Benchmark for orthorhombic WP

### Debye temperature
| source | value | notes |
|---|---|---|
| DFT-PBEsol | 444.4 K | calculated |
| DFT-HSE06 | 458.5 K | calculated |
| DFT-r2SCAN | 440 K | calculated |
| CHGNet 0.3.0 (machine-learned potential) | 203.8 K | calculated |
| expt. | 472 K | single crystal, calorimetric, low-temperature specific heat |

### Superconducting temperature
| source | value | notes |
|---|---|---|
| isotropic Eliashberg theory in r2SCAN | 1.2 K | calculated |
| anisotropic Eliashberg theory in r2SCAN | 1.3 K | calculated |
| anisotropic Eliashberg theory in PBEsol | 0.7 K | calculated |
| isotropic Eliashberg theory in PBEsol | 0.7 K | calculated |
| expt. | 0.84 K | by electrical resistivity, on a single crystal |
| expt. | 1.01 K | B31 |

### Density
| source | value | notes |
|---|---|---|
| DFT-PBEsol | 12.49 g/cm³ | calculated |
| r2SCAN+rVV10 | 12.35 g/cm³ | calculated |
| DFT-HSE06 | 12.45 g/cm³ | calculated |
| DFT-r2SCAN | 12.27 g/cm³ | calculated |
| DFT-PBE | 12.13 g/cm³ | calculated |
| DFT (LDA) | 12.68 g/cm³ | calculated |
| expt. | 12.3 g/cm³ | MnP-type |
| expt. | 12.06 g/cm³ | MnP type, direct density measurement |

### Electron-phonon coupling
| source | value | notes |
|---|---|---|
| linear response in r2SCAN | 0.48 | calculated |
| DFT-PBEsol | 0.431 | calculated |
| linear response in PBEsol | 0.44 | calculated |
| DFT-r2SCAN | 0.48 | calculated |
| expt. | 0.453 | single crystal, by McMillan's formula, McMillan formula |

### Band gap
| source | value | notes |
|---|---|---|
| rSCAN | 0.00 eV | calculated |
| rMS-RPBEl | 0.00 eV | calculated |
| MS0 | 0.00 eV | calculated |
| DFT-PBEsol | 0.00 eV | calculated |
| HSEsol | 0.00 eV | calculated |
| PBE+rVV10L | 0.00 eV | calculated |
| DFT-r2SCAN | 0.00 eV | calculated |
| HISS | 0.00 eV | calculated |
| DFT (LDA) | 0.00 eV | calculated |
| AM05 | 0.00 eV | calculated |
| DFT-HSE06 | 0.00 eV | calculated |
| SCAN | 0.00 eV | calculated |
| DFT-PBE | 0.00 eV | calculated |
| vdW-DF-C09 | 0.00 eV | calculated |
| expt. | 0 eV | a metal, no gap |

### Resistivity at 300 K
| source | value | notes |
|---|---|---|
| DFT-PBEsol | 34.72 μΩ cm | calculated |
| DFT-r2SCAN | 38.92 μΩ cm | calculated |
| expt. | 40 μΩ cm | orthorhombic MnP-type (B31), single crystal, 295 K, four-probe resistivity |

### Volume
| source | value | notes |
|---|---|---|
| SCAN+rVV10 | 14.26 Å³/atom | calculated |
| PET-MAD-S 1.6 (machine-learned potential) | 14.54 Å³/atom | calculated |
| DFT-PBEsol | 14.27 Å³/atom | calculated |
| r2SCAN+rVV10 | 14.44 Å³/atom | calculated |
| DFT-PBE | 14.7 Å³/atom | calculated |
| r2SCAN-L | 14.78 Å³/atom | calculated |
| optB88-vdW | 14.89 Å³/atom | calculated |
| DFT (LDA) | 14.07 Å³/atom | calculated |
| SevenNet-0 (machine-learned potential) | 14.73 Å³/atom | calculated |
| MACE-MPA-0 (machine-learned potential) | 14.61 Å³/atom | calculated |
| DFT-r2SCAN | 14.54 Å³/atom | calculated |
| DFT-HSE06 | 14.33 Å³/atom | calculated |
| vdW-DF-cx | 14.43 Å³/atom | calculated |
| HISS | 14.19 Å³/atom | calculated |
| expt. | 14.39 Å³/atom | diffraction |